Calculated properties

## B4PAs2Sb [R3m]
DFT-HSE06 results
computed band gap: 1.16 eV

## (11-20)-oriented LaFe₂Si surface [R3m], 3.9 Å slab
DFT-PBEsol results
computed band gap: 0.00 eV

## Zr3Fe [P4/mmm]
DFT-HSE06 results
computed band gap: 0.00 eV

## (10-11)-oriented Cr₂Pd₂C surface [R-3m], 7.2 Å slab
DFT-HSE06 results
computed band gap: 0.00 eV

## (11-20)-oriented lithium peroxide surface [P-6m2], 9.3 Å slab
DFT-PBEsol results
computed band gap: 1.34 eV
experimental value: bulk LiO (P63/mmc): optical gap 3.0 eV (powder, 295 K, UV/Vis diffuse reflectance)

## BaSbO3 [R-3]
rSCAN results
computed band gap: 1.05 eV
experimental value: BaSbO3 (breathing-distorted cubic perovskite, Fm-3m): smallest direct gap 2.54 eV (powder, 300 K, diffuse reflectance spectroscopy)

## Ba2MgAu6Al [R-3m]
DFT-HSE06 results
computed band gap: 0.00 eV

## ZrTi2C3 [I4/mmm]
HISS results
computed band gap: 0.00 eV

## WCo4Al [P-3m1], (10-10) surface, 12.0 Å film
HISS results
computed band gap: 0.00 eV

## (11-20)-oriented HfZrCN surface [P3m1], 6.4 Å slab
AM05 results
computed band gap: 0.00 eV

## (110)-oriented SrCa₂Au surface [P4mm], 5.3 Å slab
HSE12s+SOC results
computed band gap: 0.00 eV

## ordered Mg₀.₂₅Cd₀.₅Zn₀.₂₅S [R3m]
DFT-PBEsol results
computed band gap: 1.44 eV

## Ti4FeCoIn2 [P-1]
DFT-HSE06 results
computed band gap: 0.00 eV

## CaZn₂GaSi [I-4m2]
DFT-HSE06 results
computed band gap: 0.00 eV

## Hf₃Ti₂NbCoSb₂ [Amm2]
OFR2 results
computed band gap: 0.00 eV

## YPt4Ge, (001) film, about 14 Å thick (on the ordered crystal's own axes), with Sc for the outermost Y
WC results
computed band gap: 0.00 eV

## V₂Te₃ [C2/m]
HSE12s results
computed band gap: 0.00 eV

## PaCl4, (001) film, about 8 Å thick
SCAN+rVV10 results
remark: doubtful: so small a gap may close between the k-points
computed band gap: 0.06 eV

## (10-11)-oriented ScInO surface [R-3m], 5.9 Å slab
DFT-PBEsol results
computed band gap: 0.00 eV

## Ta6C5N [Amm2]
OFR2 results
computed band gap: 0.00 eV

## RbKAgAs [P2₁/m]
DFT-HSE06 results
computed band gap: 1.69 eV

## Be₂H₃BO₅ [P1], ultrathin sheet, 2 ML
HSE12s results
computed band gap: 0.00 eV

## (110)-oriented NbFe₂In surface [Fm-3m], 6.4 Å slab
DFT-PBEsol results
computed band gap: 0.00 eV

## BaCa4Zn [P4/mmm], (110) surface, 5.4 Å film
DFT-r2SCAN results
computed band gap: 0.00 eV

## (0001)-oriented AgCu₂ surface [P3₁12], 13.0 Å slab
HSEsol results
computed band gap: 0.00 eV

## Sn₂GeN₄ [Imma]
DFT-HSE06 results
computed band gap: 1.68 eV

## (11-20)-oriented YHf₂N₃ surface [P-3m1], 4.9 Å slab
DFT-HSE06 results
computed band gap: 0.00 eV

## (110)-oriented HfVAu₄ surface [P4/mmm], 7.4 Å slab
DFT-HSE06 results
computed band gap: 0.00 eV

## Ni₆SbTe₂ [I4mm]
DFT-HSE06 results
computed band gap: 0.00 eV

## (010)-oriented NiCo₂Se₄ surface [C2/m], 7.1 Å slab
DFT-r2SCAN results
computed band gap: 0.00 eV

## (100)-oriented BaNiGe surface [Pnma], 8.8 Å slab
optB88-vdW results
computed band gap: 0.00 eV

## AgIr₂Cu₂₁ [P2/m]
HISS results
computed band gap: 0.00 eV